First-principles data

When Ru3Pd (Pm-3m) is calculated with PW91, the density of states within about 0.4 eV of the Fermi level is 1.209 states/eV per atom.
We ran MACE-MPA-0 (machine-learned potential) on CaSi₂Ge₂ (P-3m1) and found that its volume is 21.2 Å³/atom.
When ordered Sc₀.₅In₀.₅N (R-3m) (under biaxial strain of -1.2% in the (10-10) plane) is calculated with PBEsol, the lattice constant a is 3.258 Å, the lattice constant c is 15.37 Å, the density is 6.688 g/cm³, the mean distance to the nearest neighbour is 2.240 Å, the shortest distance from N to its first shell of neighbours is 2.220 Å and the longest distance from N to its first shell of neighbours is 2.330 Å.
When LuAuGe (P6₃mc) is calculated with PBE (remark: doubtful), the density of states within about 0.2 eV of the Fermi level is 0.139 states/eV per atom.
When TiZrC2 (I41/amd) is calculated with PET-MAD-S 1.6 (machine-learned potential), the shear modulus (Hill average) is 162.6 GPa, the Young's modulus (Hill average) is 389.8 GPa, the elastic constant C11 is 450.3 GPa, the elastic constant C12 is 89.44 GPa, the elastic constant C13 is 97.78 GPa and the elastic constant C33 is 471.1 GPa.
When RhPtTi₂ (P4/mmm) is calculated with PBEsol, the volume is 14.9 Å³/atom.
We ran PBEsol on TiAg₂Al (P4mm) (same cell size and shape as TiCu₂Al) and found that its density of states within about 0.2 eV of the Fermi level is 0.574 states/eV per atom, its mean Fermi velocity is 4.088 10⁵ m/s, its Drude plasma energy (mean over directions) is 4.914 eV, its Drude plasma energy (in the basal plane) is 4.997 eV, its Drude plasma energy (along c) is 4.743 eV and its resistivity times mean free path, ρλ (mean over directions) is 9.997 10⁻¹⁶ Ω m².
When half-Heusler TaCoSn (F-43m) is calculated with HSEsol, the calculated band gap is 1.54 eV.
We ran PET-MAD-S 1.6 (machine-learned potential) on Li₂CN₂ (I4/mmm) (under biaxial strain of -3% in the (001) plane) and found that its energy relative to the unstrained cell is 4.670 meV/atom and its mean in-plane stress, positive in tension is -2.246 GPa.
When zinc-blende GaP (F-43m) (0.5 GPa) is calculated with PBEsol, the bulk modulus is 88 GPa. In experiments on GaP (F-43m) at ambient pressure, the bulk modulus is 88.7 GPa.
When BPS₄ (I-4) is calculated with MACE-MPA-0 (machine-learned potential) (remark: without LO-TO splitting), the highest zone-center phonon frequency is 579 cm-1.
We ran PET-OMat-S (machine-learned potential) on PdSe (P6₃/mmc) and found that its volume is 18.7 Å³/atom. As measured, PdSe (P42/mbc) has a volume of 19.50 Å³/atom (153 K, diffraction).
We ran LDA on Na (R-3m) and found that its density of states within about 0.4 eV of the Fermi level is 0.473 states/eV per atom.
When TaNbC (P3m1) is calculated with r2SCAN, the lowest optical phonon at the zone centre (negative if imaginary) is 142.2 cm⁻¹.
When fluorite-type LuH2 (Fm-3m) is calculated with PBEsol, the phonon-limited resistivity at 300 K is 11.8 μΩ cm. When it is measured, the resistivity is 9.3 μΩ cm (cubic fluorite, 295 K, four-probe resistivity).
When 2H-SiC (P6₃mc) (-2.25% (10-10) biaxial strain, out-of-plane dimension fixed) is calculated with PET-OMat-S+D3(BJ) (machine-learned potential), the lowest optical phonon at the zone centre (negative if imaginary) is 245.7 cm⁻¹.
When Sr₂ZnN₂ (I4/mmm) (5 GPa) is calculated with GLLB-SC, the calculated band gap is 2.37 eV.
When ordered Ge₀.₂₅Si₀.₇₅ (P-4m2) (sheared by +3% between the [110] and [001] axes) is calculated with rev-vdW-DF2, the calculated smallest direct gap is 0.520 eV.
When zinc-blende ZnO (under biaxial strain of +1.2% in the (001) plane) is calculated with PBE, the calculated band gap is 0.57 eV. Experiment gives unstrained ZnO (zinc blende, F-43m) a band gap of 3.27 eV.
We ran PBE on alpha-Sn (Fd-3m) (2 GPa) and found that its density of states within about 0.2 eV of the Fermi level is 0.063 states/eV per atom.
When Cs2NaBiCl6 (Fm-3m) is calculated with HSE06@PBE, the calculated band gap is 4.66 eV. Experiment gives it an optical gap of 3.1 eV (powder, diffuse reflectance).
When K2PdC2 (P-3m1) (+1% uniaxial strain along [0001]) is calculated with GLLB-SC, the mean electron effective mass is 0.48 m_e.
When MgAl₇ (P-6m2) is calculated with EAM (force field), the transverse speed of sound in a polycrystal is 2.551 km/s and the elastic Debye temperature is 331.8 K.
When ordered Mg₀.₅Zn₀.₅O (P3m1) (+2% (0001) biaxial strain, out-of-plane dimension fixed) is calculated with PBE+rVV10L+U, the calculated smallest direct gap is 2.094 eV. Experiment gives Mg0.5Zn0.5O (alloy, P63mc) a band gap of 4.5 eV (film).
We ran PET-OMAD-S (machine-learned potential) on HfPdSi (F-43m) and found that its longitudinal speed of sound in a polycrystal is 5.001 km/s, its transverse speed of sound in a polycrystal is 2.363 km/s and its elastic Debye temperature is 302.1 K.
We ran PBE on zinc-blende CdTe (8 GPa) and found that its calculated band gap is 1.03 eV. In the lab, CdTe (cubic, F-43m) at ambient pressure shows a band gap of 1.45 eV.
We ran PBEsol on MoCu₂Al (F-43m) (remark: without LO-TO splitting) and found that its highest zone-center phonon frequency is 312 cm-1.
We ran EAM (force field) on W₃Ta (P4₂/mmc) and found that its shear modulus (Hill average) is 110.7 GPa, its Young's modulus (Hill average) is 287.9 GPa, its elastic constant C11 is 436.4 GPa, its elastic constant C12 is 128.3 GPa, its elastic constant C13 is 137.6 GPa and its elastic constant C33 is 488.4 GPa.
We ran PBEsol on beta1-Ni₃Si ([111] axis strained by +1.6%, remaining dimensions unchanged) and found that its calculated band gap is 0.00 eV. As measured, unstrained Ni3Si (Pm-3m) has a band gap of 0 eV (metallic, no gap).
When Ta₂NbCN₂ (P3m1) is calculated with PBEsol (remark: doubtful), the resistivity times mean free path, ρλ (along c) is 81.25 10⁻¹⁶ Ω m².
When GeO₂ (I4₁/amd) is calculated with PBEsol on HSE06 bands + spin-orbit coupling, the electron mobility at 300 K (mean over directions) is 374.3 cm²/(V s), the electron mobility at 300 K (in the basal plane) is 367.7 cm²/(V s) and the electron mobility at 300 K (along c) is 387.5 cm²/(V s).
We ran GFN1-xTB (tight binding) on hexagonal diamond Si (P6₃/mmc) (sheared by +2.25% between the [1-100] and [11-20] axes) (remark: without LO-TO splitting) and found that its highest zone-center phonon frequency is 442 cm-1. In experiments on unstrained Si (4-layer polytype, P63/mmc), the highest zone-centre phonon is 516 cm⁻¹ (powder, Raman at room temperature).